Calculated properties

When Pb (space group Fm-3m) is calculated with HSEsol, the mean atomic volume is 30 Å^3/atom. Experiment gives it a volume of 30.33 Å³/atom (diffraction). When AuCu3-type YbIn3 is calculated with HSEsol, the a is 4.599 Å. Measurements on it find a = 4.616 Å (ordered Cu3Au type). When Ba2ZnV2O8 (space group P21/c) is calculated with revPBE+D3, the mean atomic volume is 15 Å^3/atom. Measurements on Ba2ZnV2O8 (P21/c) find a volume of 15.12 Å³/atom (diffraction). We ran revTPSS on YbTe (space group Fm-3m) (remark: without LO-TO splitting) and found that its highest Γ-point phonon frequency is 128 1/cm. As measured, YbTe (Fm-3m) has a zone-centre TO phonon of 98 cm⁻¹ (IR).